Computed values

Calculations on cubic Fe₄TiTa (F4̄3m, #216) with r²SCAN+rVV10 (remark: doubtful) yield a volume of 13.1 A^3/atom.
Calculations on monoclinic Cd₂SrBa₃S₆ (Cm, #8) with r²SCAN+D4+SOC yield a volume of 27.7 A^3/atom.
With r2SCAN meta-GGA, we obtain for monoclinic SnCdCu₂S₂Se₂ (C2, #5) (ε_biax = +0.75% in the (001) plane) a cell parameter a of 12.61 Å, a length of lattice vector b of 5.749 Å, a c of 5.677 Å, a calculated density of 5.247 g/cm³, a nearest-neighbor distance averaged over all atoms of 2.387 Å and a distance from sulfur to the closest atom in its first coordination shell of 2.288 Å.
Calculations on Zn2TiSnO6 (R3) (on the lattice of Zn2TiGeO6) with r2SCAN meta-GGA yield a lowest zone-center optical phonon frequency (negative if imaginary) of 131.7 cm⁻¹.
Calculations on trigonal SnGe₆Si (P3m1, #156) with revTPSS yield a calculated electronic band gap of 0.00 eV.
With r²SCAN+D3(BJ), we obtain for monoclinic LiSO₃F (C2/m, #12) (ε_biax = +1.5% in the (001) plane) a lowest zone-center optical phonon frequency (negative if imaginary) of 22.52 cm⁻¹.
Calculations on tetragonal Ga₂Co₂LaB (P4/mmm, #123) with DFT (PBEsol) yield a magnetization M of 0.23 μB/atom.
With EAM (force field), we obtain for tetragonal CuPd₃Fe₂ (P4/mmm, #123) (remark: without LO-TO splitting) a highest optical phonon frequency at Γ of 244 cm⁻¹.
Calculations on YPt2Zn (P4/mmm) with DFT (PBEsol) yield a D(E) averaged from about 0.2 eV below to about 0.2 eV above EF of 0.435 states/eV per atom, an average vF of 6.339 10⁵ m/s, a modulus of rigidity (Hill average) of 38.72 GPa, a Young's modulus (Voigt–Reuss–Hill average) of 106.8 GPa, an elastic tensor component C11 of 186.2 GPa and an elastic tensor component C12 of 123.2 GPa.
With PET-OMAD-S (machine-learned potential), we obtain for orthorhombic AlGaAsSb (Pmm2, #25) (ε_biax = -1.5% in the (001) plane, all other strains zero) an energy relative to the unstrained structure of 4.621 meV/atom and an average in-plane stress (tensile positive) of -1.979 GPa.
Calculations on orthorhombic Sn₃NiRe₂ (Cmmm, #65) with HSE03 yield a D(E) averaged from about 0.4 eV below to about 0.4 eV above EF of 0.377 states/eV per atom.
With HSE06 hybrid DFT, we obtain for stannite SnCdCu₂Se₄ a calculated smallest valence-to-conduction band gap at the same k-point of 0.707 eV. When it is measured, the band gap is 0.96 eV.